Calculated properties

We ran DFT-PBEsol on a (100) slab of CoMnEuAs2 (space group #119) (t_film = 5.9 Å) and found that its magnetic moment is 2.04 μB/atom.
When Sc2YN3 (space group #12) is calculated with DFT-PBE, the shortest distance between two atoms is 2.254 Å.
We ran MACE-MPA-0 (machine-learned potential) on a (10-10) slab of α-Hf (t_film = 13.9 Å) and found that its surface energy is 1.83 J/m2.
We ran PET-OMat-S (machine-learned potential) on the point defect In_Sn (site 1 of 4) in Sn4Ge2SeTe5 (space group #156) (sublattice concentration 1/12) and found that its substitution energy is -0.04 eV.
We ran DFT-PBEsol on a (11-20) slab of WSiC2 (space group #160) (t_film = 7.8 Å) and found that its density of states within about 0.2 eV of the Fermi level is 0.407 states/eV per atom.
We ran DFT (LDA) on the point defect Mg_Al (site 2 of 2) in Al2InN3 (space group #36) (sublattice concentration 1/8) and found that its lattice constant a is 3.206 Å, its lattice constant b is 16.95 Å, its lattice constant c is 5.260 Å, its mean distance from the doped site to its 4 nearest neighbours is 2.042 Å and its change in volume per atom is 1.765 %.
When the point defect In_Sn in SnGeO4 (space group #119) (sublattice concentration 1/5) is calculated with DFT (LDA), the net spin moment of the cell is 1 μB and the largest spin moment on one atom is 0.165 μB.
We ran DFT-PBE on the neutral point defect F_i in Ge3N4 (space group #220) (28-atom host supercell) and found that its largest shift of a host atom is 0.241 Å.
We ran DFT (r2SCAN) on Cs3As2I9 (space group #164) and found that its electron effective mass is 0.27 m_e.
When SnAlY2Si2 (space group #12) is calculated with DFT-PBE, the density of states within about 0.2 eV of the Fermi level is 0.381 states/eV per atom.
We ran DFT (r2SCAN) on the point defect Bi_Se (next to 3 Cd and 1 Zn) in ZnCdSe2 (space group #156) (sublattice concentration 1/16) and found that its lattice constant a is 4.157 Å, its lattice constant c is 13.98 Å, its mean distance from the doped site to its 4 nearest neighbours is 2.748 Å and its change in volume per atom is 1.626 %.
We ran PBE+D3(BJ) on SnHfS2Se2 (space group #6) and found that its formation energy is -0.93 eV/atom.
We ran DFT (LDA) on a (11-20) slab of CsICl2 (space group #166) (t_film = 9.0 Å) and found that its ionization potential is 5.83 eV.
When a (001) slab of HgNa (space group #63) (t_film = 8.0 Å) is calculated with DFT-PBE, the surface energy is 0.27 J/m2.
We ran DFT-PBE on Ga6P2As3Sb (space group #8) and found that its volume is 23.7 Å³/atom.
When a (11-20) slab of NiPdSi4 (space group #166) (t_film = 3.9 Å) is calculated with DFT-PBE (remark: doubtful: it includes the strain energy of another functional's geometry), the surface energy is 1.01 J/m2.
We ran DFT (r2SCAN) on a (101) film of Al2Cu (about 10 Å thick, with Pt for the outermost Cu) (remark: doubtful) and found that its density of states within about 0.2 eV of the Fermi level is 0.346 states/eV per atom.
We ran PET-OMat-S (machine-learned potential) on a (10-10) slab of YLa (space group #166) (t_film = 7.4 Å) and found that its surface energy is 0.80 J/m2.
We ran TASK on Ni2CoCl5Br (space group #8) and found that its magnetic moment is 0.78 μB/atom.
We ran vdW-DF-cx on a (11-20) slab of CrLiSSe (space group #160) (t_film = 7.2 Å) and found that its magnetic moment is 0.75 μB/atom.
We ran DFT (LDA) on the (11-20) surface of ZnSiN2 (space group R3m) (7.6 Å film) and found that its electron affinity is 4.36 eV.
We ran PBE+D3(BJ) on Cl substituting for Se in In2SeS (space group R3m) (1 in 7) and found that its lattice constant a is 3.955 Å, its lattice constant c is 24.54 Å, its mean distance from the doped site to its 3 nearest neighbours is 2.712 Å and its change in volume per atom is -0.578 %.
We ran DFT-PBEsol on Nb substituting for Hf (site 3 of 3) in HfSiC2 (space group P3m1) (1 in 12) (remark: doubtful) and found that its substitution energy is 0.38 eV.
We ran revPBE on a (11-20) slab of NiTeSe (space group #156) (t_film = 7.4 Å) and found that its work function is 4.54 eV.
We ran DFT (r2SCAN) on the neutral point defect V_Si (site 2 of 3) in Sn2Si3C2Ge3 (space group #1) (30-atom host supercell) and found that its density of states within about 0.4 eV of the Fermi level is 0.217 states/eV per atom.
When a (11-20) slab of GaSbP6 (space group #160) (t_film = 14.5 Å) is calculated with DFT-PBEsol, the work function is 4.87 eV.
When WNbS4 (space group #51) is calculated with PBE+D3(BJ) (remark: doubtful), the density of states within about 0.4 eV of the Fermi level is 0.430 states/eV per atom.
We ran rSCAN on a (11-20) slab of BiNaS2 (space group #166) (t_film = 4.1 Å) and found that its electron affinity is 2.52 eV.
We ran DFT (LDA) on a sheet of AgGaBr4 (space group C2/m) (2 layers) and found that its computed smallest direct gap is 1.075 eV.
When LiAsSe2 (space group #9) is calculated with PET-MAD-S 1.6 (machine-learned potential), the volume is 22.8 Å³/atom. In experiments on it, the volume is 21.74 Å³/atom (100 K, diffraction).
When the (11-20) surface of CaAlAs (space group P3m1) (4.0 Å film) is calculated with DFT (LDA), the ionization potential is 3.67 eV.
When a (010) slab of CuNiHf2 (space group #38) (t_film = 6.4 Å) is calculated with optB88-vdW (remark: doubtful: it includes the strain energy of another functional's geometry), the surface energy is 2.01 J/m2.